Computed values

Experiment gives SrZn2N2 (P-3m1) a band gap of 1.6 eV (powder). SrZn2N2 (P-3m1) was studied in HSE, where its calculated E_gap equals 1.67 eV.

Within MS1, CaCd3 (Pm-3m) is found to have a calculated E_gap of 0.00 eV.

In experiments on Al0.5In0.5N (alloy, wurtzite, P63mc), the optical gap is 2.56 eV (film, sputtered on sapphire, degenerate n-type 10^20-10^21 cm-3, Burstein-Moss shifted). InAlN2 (P3m1) (at 4 GPa) was studied in HSE, where its calculated E_gap equals 2.17 eV.

LaAsTe (P4/nmm) was studied in HSE, where its calculated E_gap equals 0.00 eV.

Within GGA-PBEsol, CsSnF2Br (Cm) (-1.5% uniaxial strain along [010]) is found to have a calculated E_gap of 2.90 eV.

Within r²SCAN, Zr6PtAg (Pm-3) is found to have a calculated E_gap of 0.00 eV.

Sr2CaInN (P4/mmm) was studied in MS-PBEl, where its calculated E_gap equals 0.00 eV.

BaCu2O2 (I41/amd) was studied in r²SCAN, where its calculated E_gap equals 1.58 eV.

Measurements on unstrained BaO (Fm-3m) find a band gap of 4.2 eV (single crystal). Within HSE, rock-salt barium oxide (+2.4% uniaxial strain along [001]) is found to have a calculated E_gap of 3.25 eV.

Within MS2, HfNbCGa (P63mc) (on the lattice of HfNbCSn) is found to have a calculated E_gap of 0.00 eV.

Within GGA-PBEsol, CsLi2BiBr6 (R-3) is found to have a calculated E_gap of 3.29 eV.

Within HSE, ZrIr2Cu (P4/mmm) is found to have a calculated E_gap of 0.00 eV.

LaZnGa2Al4 (P4/mmm) was studied in GGA-PBEsol, where its calculated E_gap equals 0.00 eV.

Measurements on TaB (Cmcm) find a band gap of 0 eV (a metal, no gap). Within HSE03, tantalum monoboride (Cmcm) is found to have a calculated E_gap of 0.00 eV.

Within PBEsol+D3(BJ), Zn2SnGeN4 (I-4) is found to have a calculated E_gap of 0.96 eV.

Within GGA-PBEsol, Ca4Zn (I4/m) is found to have a calculated E_gap of 0.00 eV.

LuTaS4 (P2/c) was studied in r²SCAN, where its calculated E_gap equals 1.23 eV.

In the lab, unstrained SnO (P4/nmm) shows a band gap of 0.7 eV (indirect, approximate). tin monoxide (Pmn21) (+1.2% shear strain between [100] and [001]) was studied in DD-RSH-CAM, where its calculated E_gap equals 2.37 eV.

Within rVV10, NOClF4 (I4cm) (at 3 GPa) is found to have a calculated E_gap of 2.14 eV.

Sr2Li2HfSe5 (C2/m) (-1.5% biaxial strain in the (001) plane, other dimensions held) was studied in HSE, where its calculated E_gap equals 1.41 eV.

Sn2SiS2Se4 (P3m1) was studied in TASK, where its calculated E_gap equals 0.90 eV.

Cs2PtF4Cl2 (I4/mmm) (-2% uniaxial strain along [001]) was studied in HSE, where its calculated E_gap equals 3.53 eV.

Ta2NbGeSi5 (C2) was studied in GGA-PBEsol, where its calculated E_gap equals 0.00 eV.

Within r²SCAN, ordered Sn0.25Si0.75 (P-4m2) is found to have a calculated E_gap of 0.39 eV.

MnTaGaC (P-3m1) was studied in HSE, where its calculated E_gap equals 0.00 eV.

When unstrained SrO (Fm-3m) is measured, the band gap is 5.8 eV. strontium oxide (F-43m) (on the lattice of BaO) was studied in DD-r2SCANH, where its calculated E_gap equals 4.81 eV.

Within HISS, Mg3HfZr5N3 (Cm) is found to have a calculated E_gap of 0.00 eV.

Within HSE, Hf4AsGeN2 (P-6m2) (on the lattice of Hf4AuGeN2) is found to have a calculated E_gap of 0.00 eV.

MgSn2GeO4 (I4mm) was studied in revM11, where its calculated E_gap equals 6.67 eV.

Within HSE, Pd3In (Pm-3m) (+1.5% biaxial strain in the (111) plane) is found to have a calculated E_gap of 0.00 eV.

Within HSE, LiBa2AgBi2 (P-6m2) is found to have a calculated E_gap of 0.36 eV.

Li2Al2SSe3 (C2) was studied in HSE, where its calculated E_gap equals 4.05 eV.